1. MgLa2GeO6 (R-3), H substituting for O, 1 in 18: r2SCAN a 5.540 Å, lattice parameter c 13.46 Å, doped-site bond distance d_avg, averaged over the 2 nearest neighbours 2.029 Å, relative change in mean atomic volume 1.326 %
2. Tl₂SiSe₃ (P1̄), neutral selenium-on-thallium antisite defect (8-fold site), 36-atom cell: r2SCAN (remark: doubtful) net magnetic moment of the simulation cell (spin only) 1 μB, largest local magnetic moment (spin contribution) 0.277 μB
3. Sc₂RuCo (110) surface (P4/mmm), 6.6 Å film: HISS electronic density of states near the Fermi level (within about 0.2 eV) 0.641 states/eV per atom
4. Hf₂GeSiO₈ (C2), neutral hafnium vacancy defect (site 1 of 2), 24-atom cell, from the pure elements: r2SCAN formation energy 17.91 eV
5. Zr₄TiIn₃ (100) surface (I4/mmm), 4.3 Å film: HSE03 electronic density of states near the Fermi level (within about 0.2 eV) 0.992 states/eV per atom
6. Mg₂ZnO₃, (001)-oriented film, about 13 Å thick ({100} on the underlying cubic axes), with Cd for the outermost Zn: BLYP theoretical energy gap 0.57 eV
7. Rh₂Pt (I4/mmm): r2SCAN+SOC (remark: doubtful: it includes the strain energy of another functional's geometry) E_form -0.02 eV per atom
8. InGa3P3As (Amm2), neutral P-on-In antisite, 32-atom cell: TASK theoretical maximum gap around the Fermi energy 0.628 eV, theoretical gap between the highest occupied and lowest unoccupied levels 0.181 eV
9. TiSi₂C₃ (Imm2): PBEsol+DMFT highest long-lived on-site d-electron moment in the paramagnetic (PM) phase 0.000 μB, largest unscreened (instantaneous) d-shell local moment 1.429 μB
10. RhPt₃Al₄ (R3), neutral aluminum vacancy defect (next to 6 Al, 6 Pt and 1 Rh), 32-atom cell: r2SCAN mean radial displacement of the defect's first coordination shell (positive outward) -0.026 Å, maximum atomic displacement in the host lattice 0.066 Å
11. SrAu₂SiSe₄ (100) surface (I222), 6.6 Å film: HISS IP 6.64 eV
12. YTi₃Pd₁₂ (P4/mmm), neutral interstitial boron, 32-atom cell, from the pure elements: LDA (remark: doubtful: it includes the strain energy of another functional's geometry) formation energy 0.16 eV
13. Sc3Ag4Ge2 (P31m), neutral Ag vacancy (9-fold site), 27-atom cell: HSE06 electronic density of states near the Fermi level (within about 0.4 eV) 0.400 states/eV per atom
14. Dy₂CuGa (P4/mmm): PBEsol (remark: not the ground state) electronic density of states near the Fermi level (within about 0.2 eV) 4.791 states/eV per atom, avg. Fermi velocity v_F 0.594 10⁵ m/s, spin polarisation near the Fermi level -84.89 %, largest local magnetic moment (spin contribution) 4.682 μB
15. Ga₂V₂O₇ (010) surface (C2/m), 4.3 Å film: r2SCAN theoretical energy gap 0.00 eV
16. NbV₅W₄ (110) surface (P4/mmm), 8.6 Å film: HISS (remark: doubtful: it includes the strain energy of another functional's geometry) γ_surf 3.18 J/m2
17. MoNi₇ (P6̄m2), neutral molybdenum-on-nickel antisite defect (site 3 of 3), 24-atom cell: vdW-DF3-opt2 electronic density of states near the Fermi level (within about 0.4 eV) 1.300 states/eV per atom
18. SnPb₃Se₂Te₂ (Fmm2): r2SCAN+rVV10+SOC atomic volume 31.6 A^3/atom
19. Fe₆Nb₆SO₂₃ (P1): B3PW91 (remark: not the ground state; doubtful) theoretical maximum gap around the Fermi energy 1.688 eV, theoretical gap between the highest occupied and lowest unoccupied levels 1.688 eV
20. Pt₂Pd (110) surface (I4/mmm), 9.8 Å film: PBEsol electronic density of states near the Fermi level (within about 0.2 eV) 1.803 states/eV per atom
21. ScAgTe₂ (P4̄2₁m): HSE06 theoretical maximum gap around the Fermi energy 1.024 eV, theoretical gap between the highest occupied and lowest unoccupied levels 1.024 eV
22. ScNi9In2 (C2/m), Ga substituting for In, 1 in 6: HSE06 (remark: doubtful: the cell isn't fully relaxed) electronic density of states near the Fermi level (within about 0.4 eV) 0.335 states/eV per atom, spin polarisation near the Fermi level -12.63 %, net magnetic moment of the simulation cell (spin only) 18.72 μB, largest local magnetic moment (spin contribution) 0.890 μB
23. NbW₄ (110) surface (C2/m), 4.2 Å film: SCAN+rVV10 E_vac − E_F 4.57 eV
24. zircon-type ScVO₄, lithium replacing vanadium, 1 in 8: PBEsol (remark: doubtful) theoretical maximum gap around the Fermi energy 1.942 eV; vs experiment: undoped ScVO4 (I41/amd): optical gap = 3.49 eV (77 K, lowest band of the luminescence excitation spectrum)